DFT-r2SCAN run on RuGe2 [C2/m], +0.5% uniaxial strain along [100] finished: a-axis lattice constant = 9.044 Å, cell length b = 3.087 Å, cell parameter along the c axis = 7.684 Å, volumetric mass density = 8.738 g cm⁻³, mean NN distance = 2.494 Å, minimum distance from Ge to its nearest neighbors = 2.418 Å
DFT-r2SCAN run on Cu₃PS₄ [Pmn2₁], ε_biax = +1.6% in the (001) plane finished: a-axis lattice constant = 7.337 Å, cell length b = 6.391 Å, cell parameter along the c axis = 5.986 Å, volumetric mass density = 4.139 g cm⁻³, mean NN distance = 2.165 Å, minimum distance from S to its nearest neighbors = 2.087 Å; vs lab value: Cu3PS4 (Pmn21): a = 7.282, b = 6.339, c = 6.075 Å (diffraction, on the paper's own axes)
DFT-r2SCAN run on Na₂AgAuSe₂ [P-6m2] finished: a-axis lattice constant = 4.453 Å, cell parameter along the c axis = 7.930 Å, volumetric mass density = 6.204 g cm⁻³, mean NN distance = 2.795 Å
DFT-r2SCAN run on LiScPb₂O₆ [R3] finished: a-axis lattice constant = 5.462 Å, cell parameter along the c axis = 14.58 Å, volumetric mass density = 7.438 g cm⁻³, mean NN distance = 2.085 Å, average nearest-neighbor distance around Pb (CN = 6) = 2.197 Å
DFT-r2SCAN run on antiperovskite Sc₃AlC finished: a-axis lattice constant = 4.510 Å, volumetric mass density = 3.148 g cm⁻³, mean NN distance = 2.442 Å, average nearest-neighbor distance around Al (CN = 12) = 3.189 Å; vs lab value: a = 4.48 Å (perovskite)
HSE06+D3 run on S [C222₁], ε_biax = +1.5% in the (001) plane finished: a-axis lattice constant = 5.504 Å, cell length b = 8.637 Å, cell parameter along the c axis = 4.841 Å, volumetric mass density = 1.851 g cm⁻³, mean NN distance = 2.007 Å, minimum distance from S to its nearest neighbors = 2.007 Å; vs lab value: unstrained S (octahedral (orthorhombic), Fddd): density = 2.07 g/cm³ (273 K)
DFT-r2SCAN run on TiNbWN₃ [P-6] finished: a-axis lattice constant = 5.000 Å, cell parameter along the c axis = 2.816 Å, volumetric mass density = 9.988 g cm⁻³, mean NN distance = 2.172 Å
DFT-PBEsol run on Pb₂O₃ [R-3] finished: a-axis lattice constant = 5.766 Å, volumetric mass density = 9.182 g cm⁻³, mean NN distance = 2.212 Å, average nearest-neighbor distance around Pb (CN = 3) = 2.260 Å; vs lab value: Pb2O3 (P21/c): density = 10.05 g/cm³ (298 K)
DFT-HSE06 run on Sc2InGaO6 [P-3m1], at 3 GPa finished: a-axis lattice constant = 3.346 Å, cell parameter along the c axis = 12.30 Å, volumetric mass density = 5.155 g cm⁻³, mean NN distance = 2.049 Å, minimum distance from O to its nearest neighbors = 1.932 Å, distance from oxygen to the furthest atom in its first coordination sphere = 2.196 Å
DFT-r2SCAN run on In₂AlN₃ [P3m1], uniaxially strained by -0.5% along [0001] finished: a-axis lattice constant = 3.385 Å, cell parameter along the c axis = 8.346 Å, volumetric mass density = 5.988 g cm⁻³, mean NN distance = 2.015 Å, minimum distance from In to its nearest neighbors = 2.118 Å, distance from indium to the furthest atom in its first coordination sphere = 2.183 Å
r2SCAN+D3(BJ) run on TiS₂ [P6₃mc] finished: a-axis lattice constant = 3.404 Å, cell parameter along the c axis = 11.61 Å, volumetric mass density = 3.192 g cm⁻³, mean NN distance = 2.415 Å; vs lab value: TiS2 (P-3m1): density = 3.21 g/cm³ (polycrystal)
DFT-r2SCAN run on Al₂B₂AsP₃ [Pm] finished: a-axis lattice constant = 5.830 Å, cell length b = 3.525 Å, cell parameter along the c axis = 6.364 Å, volumetric mass density = 3.091 g cm⁻³, mean NN distance = 2.086 Å, lattice parameter β (conventional cell) = 90.17 °
DFT-r2SCAN run on Al₂BPAs₂ [P3m1], under 12 GPa finished: a-axis lattice constant = 3.600 Å, cell parameter along the c axis = 9.156 Å, volumetric mass density = 3.969 g cm⁻³, mean NN distance = 2.181 Å, minimum distance from P to its nearest neighbors = 2.150 Å, distance from phosphorus to the furthest atom in its first coordination sphere = 2.286 Å
DFT-r2SCAN run on Ta₂Nb₂Pt [Cm], uniaxially strained by +3.6% along [010] finished: a-axis lattice constant = 9.978 Å, cell length b = 3.523 Å, cell parameter along the c axis = 7.056 Å, volumetric mass density = 14.05 g cm⁻³, mean NN distance = 2.822 Å, minimum distance from Pt to its nearest neighbors = 2.847 Å
DFT-r2SCAN run on rock-salt YSb [Fm-3m] finished: a-axis lattice constant = 6.209 Å, volumetric mass density = 5.847 g cm⁻³, mean NN distance = 3.104 Å, average nearest-neighbor distance around Y (CN = 6) = 3.104 Å; vs lab value: a = 6.165 Å (single crystal, 293 K, single-crystal X-ray diffraction), density = 5.97 g/cm³ (cubic)
HSE06+D3 run on SbSBr [C2/m], under 4 GPa finished: a-axis lattice constant = 11.41 Å, cell length b = 3.840 Å, cell parameter along the c axis = 8.074 Å, volumetric mass density = 5.428 g cm⁻³, mean NN distance = 2.620 Å, minimum distance from S to its nearest neighbors = 2.468 Å; vs lab value: SbSBr (Pnma) at ambient pressure: density = 4.94 g/cm³ (298 K, X-ray)
DFT-r2SCAN run on Mg₂RuGa₃ [R-3m], ε_biax = -1% in the (0001) plane finished: a-axis lattice constant = 5.183 Å, cell parameter along the c axis = 12.49 Å, volumetric mass density = 6.151 g cm⁻³, mean NN distance = 2.688 Å, minimum distance from Ga to its nearest neighbors = 2.564 Å, distance from gallium to the furthest atom in its first coordination sphere = 3.066 Å
DFT-r2SCAN run on Mg₂CuInS₄ [I-42m] finished: a-axis lattice constant = 5.609 Å, cell parameter along the c axis = 11.16 Å, volumetric mass density = 3.360 g cm⁻³, mean NN distance = 2.379 Å, average nearest-neighbor distance around Mg (CN = 4) = 2.444 Å
DFT-HSE06 run on SrZnC₂O₆ [R-3] finished: a-axis lattice constant = 4.922 Å, cell parameter along the c axis = 16.79 Å, volumetric mass density = 3.860 g cm⁻³, mean NN distance = 1.494 Å
DFT-PBEsol run on ScTiPt₂ [Pmma] finished: a-axis lattice constant = 6.806 Å, cell length b = 2.852 Å, cell parameter along the c axis = 6.666 Å, volumetric mass density = 12.40 g cm⁻³, mean NN distance = 2.723 Å
DFT-r2SCAN run on Mg₃Y₂Sc [P4/mmm] finished: a-axis lattice constant = 3.743 Å, cell parameter along the c axis = 11.25 Å, volumetric mass density = 3.116 g cm⁻³, mean NN distance = 3.215 Å
rev-vdW-DF2 run on WSTe [R3m], at 1 GPa finished: a-axis lattice constant = 3.341 Å, cell parameter along the c axis = 19.51 Å, volumetric mass density = 9.072 g cm⁻³, mean NN distance = 2.531 Å, minimum distance from S to its nearest neighbors = 2.435 Å, distance from sulfur to the furthest atom in its first coordination sphere = 2.435 Å
DFT-r2SCAN run on Co₂AgSn₄ [R-3m] finished: a-axis lattice constant = 4.170 Å, cell parameter along the c axis = 27.25 Å, volumetric mass density = 8.507 g cm⁻³, mean NN distance = 2.618 Å
DFT-r2SCAN run on Si₂S₃O [C2] finished: a-axis lattice constant = 9.653 Å, cell length b = 5.669 Å, cell parameter along the c axis = 5.226 Å, volumetric mass density = 2.260 g cm⁻³, mean NN distance = 1.880 Å, average nearest-neighbor distance around S (CN = 2) = 2.129 Å
DFT-r2SCAN run on Ag₂CdVTe₄ [I-42m], uniaxially strained by -1% along [001] finished: a-axis lattice constant = 6.368 Å, cell parameter along the c axis = 12.56 Å, volumetric mass density = 5.801 g cm⁻³, mean NN distance = 2.667 Å, minimum distance from V to its nearest neighbors = 2.587 Å, distance from vanadium to the furthest atom in its first coordination sphere = 2.587 Å
DFT-r2SCAN run on ordered GeS₀.₂₅Se₀.₂₅Te₀.₅ [R3m] finished: a-axis lattice constant = 4.026 Å, cell parameter along the c axis = 42.92 Å, volumetric mass density = 5.431 g cm⁻³, mean NN distance = 2.695 Å, minimum distance from Ge to its nearest neighbors = 2.580 Å, distance from germanium to the furthest atom in its first coordination sphere = 3.294 Å
DFT-r2SCAN run on InAl₂P₃ [P3m1], under 3 GPa finished: a-axis lattice constant = 3.922 Å, cell parameter along the c axis = 9.635 Å, volumetric mass density = 3.386 g cm⁻³, mean NN distance = 2.365 Å, minimum distance from P to its nearest neighbors = 2.326 Å, distance from phosphorus to the furthest atom in its first coordination sphere = 2.522 Å
DFT-r2SCAN run on FrTl₂NbS₄ [I-42m], uniaxially strained by +0.8% along [110] finished: a-axis lattice constant = 7.785 Å, cell parameter along the c axis = 8.618 Å, volumetric mass density = 5.424 g cm⁻³, mean NN distance = 2.660 Å, minimum distance from Tl to its nearest neighbors = 3.132 Å, distance from thallium to the furthest atom in its first coordination sphere = 3.151 Å
DFT-r2SCAN run on Ca2RhCuGa [Imm2] finished: a-axis lattice constant = 4.174 Å, cell length b = 9.017 Å, cell parameter along the c axis = 5.452 Å, volumetric mass density = 5.121 g cm⁻³, mean NN distance = 2.713 Å
DFT-r2SCAN run on BeSiSb₂ [I-42d] finished: a-axis lattice constant = 5.814 Å, cell parameter along the c axis = 11.63 Å, volumetric mass density = 4.742 g cm⁻³, mean NN distance = 2.484 Å, average nearest-neighbor distance around Sb (CN = 4) = 2.520 Å
DFT-r2SCAN run on PdAuAgIn [I-4m2] finished: a-axis lattice constant = 4.225 Å, cell parameter along the c axis = 7.795 Å, volumetric mass density = 12.56 g cm⁻³, mean NN distance = 2.874 Å
DFT-HSE06 run on ordered In₀.₄Al₀.₆As [I-4m2], under 1 GPa finished: a-axis lattice constant = 4.114 Å, cell parameter along the c axis = 29.11 Å, volumetric mass density = 4.619 g cm⁻³, mean NN distance = 2.492 Å